1. K2NiF4-type Sr$_2$ZrO$_4$: SevenNet-0 (machine-learned potential) volume 16.0 Å³ per atom
2. GeHf3Sn2N8 (Pm): PET-OMat-S+D3(BJ) (machine-learned potential) volume 15.4 Å³ per atom
3. ordered NbAs$_{0.75}$P$_{0.25}$ (Cm, no. 8): r2SCAN volume 17.2 Å³ per atom
4. LiSi2N3 (Cmc21): PBEsol volume 9.7 Å³ per atom
5. cesium dichloroiodide (CsICl$_2$) (R$\bar{3}$m, no. 166): LDA volume 31.4 Å³ per atom; vs experiment: volume 35.27 Å³/atom (diffraction)
6. CoFe (P$\bar{6}$m2, no. 187): PBE (remark: doubtful) volume 10.3 Å³ per atom; vs experiment: CoFe (Pm-3m): volume 11.66 Å³/atom (diffraction)
7. MgAg3 (I4/mmm): PET-OMAD-S (machine-learned potential) volume 16.9 Å³ per atom; vs experiment: MgAg3 (Pm-3m): volume 17.34 Å³/atom (diffraction)
8. Au$_2$Cu (P$\bar{3}$m1, no. 164): PET-OMat-S (machine-learned potential) volume 16.1 Å³ per atom
9. Bi$_2$SeSI$_2$ (Pmc2$_1$, no. 26): PET-MAD-S 1.6 (machine-learned potential) volume 33.9 Å³ per atom
10. ilmenite-type magnesium metagermanate: PBE volume 10.3 Å³ per atom; vs experiment: volume 9.67 Å³/atom (diffraction)
11. ordered Cd$_{0.8}$Zn$_{0.2}$Te (P1, no. 1): Stillinger-Weber (force field) volume 32.8 Å³ per atom
12. half-Heusler TaFeSb (F-43m): MACE-MPA-0 (machine-learned potential) volume 17.2 Å³ per atom